Calculated properties

We ran HSE06+D3 on CdPbSeTe (R3m) and found that its net magnetic moment is 0.00 μB/atom.
When AsIMgZn (P-3m1) (temperature: 900, bands: hse06, carriers: holes, doping: 19) is calculated with AMSET without the carriers' screening of phonons (r2SCAN's bands fitted to HSE06's, with spin-orbit coupling), the mobility of holes at 900 K by AMSET is 8 cm²/(V s), the mobility of holes at 900 K by AMSET along the second-best axis is 12 cm²/(V s), the share of polar phonons in the pure crystal's scattering of holes at 900 K is 94 %, the rate at which polar phonons scatter holes in the pure crystal at 900 K is 293.7 per ps, the mobility with 10¹⁹ holes per cm³ at 900 K by AMSET is 7 cm²/(V s) and the conductivity with 10¹⁹ holes per cm³ at 900 K by AMSET is 11 S/cm.
When Cu2ZnGeO4 (P2/m) (temperature: 300) is calculated with r2SCAN meta-GGA, the lattice thermal conductivity along c at 300 K by the Boltzmann equation in r2SCAN is 19.36 W/(m K).
When the AsCsTe(102) surface (P-42<sub>1</sub>c) is calculated with r2SCAN+rVV10 (remark: perhaps lowered by a distortion), the surface energy is 0.22 J/m2.
When Ga<sub>3</sub>Mo<sub>4</sub>SSe<sub>10</sub> (P321) (nonmagnetic calculation) is calculated with r2SCAN+rVV10, the formation energy is -0.74 eV/atom.
When FeLi<sub>2</sub>NiO<sub>4</sub> (P2/m) is calculated with r2SCAN+U, the volume is 8.8 Å³/atom.
We ran r2SCAN meta-GGA on the Au<sub>2</sub>Zn<sub>3</sub>(110) surface (I4/mmm) and found that its surface energy is 0.65 J/m2.
We ran r2SCAN+rVV10 on Ag<sub>2</sub>GeTe<sub>4</sub>Zn (I-42m) and found that its net magnetic moment is 0.00 μB/atom.
We ran r2SCAN+rVV10 on Al<sub>4</sub>GaSb<sub>5</sub> (R3m) and found that its calculated band gap is 1.02 eV. In experiments on Al0.8Ga0.2Sb (alloy, F-43m), the band gap is 1.49 eV (300 K, cast ingot, p-type 8.6e17 to 2.8e18 cm-3, optical).
When O<sub>4</sub>PbSr<sub>3</sub> (Pm-3m) is calculated with HSE06 hybrid DFT, the calculated band gap is 2.18 eV.
We ran HSE06 hybrid DFT on GdBiFe2O6 (Pmc21) and found that its calculated least direct gap is 3.45 eV and its calculated band gap with spin-orbit coupling is 3.38 eV. Experiment gives GdBiFe2O6 (alloy, Pnma) a band gap of 1.8 eV (UV-vis absorption).
When AlO<sub>4</sub>W (Immm) is calculated with r2SCAN meta-GGA, the net magnetic moment is 0.00 μB/atom.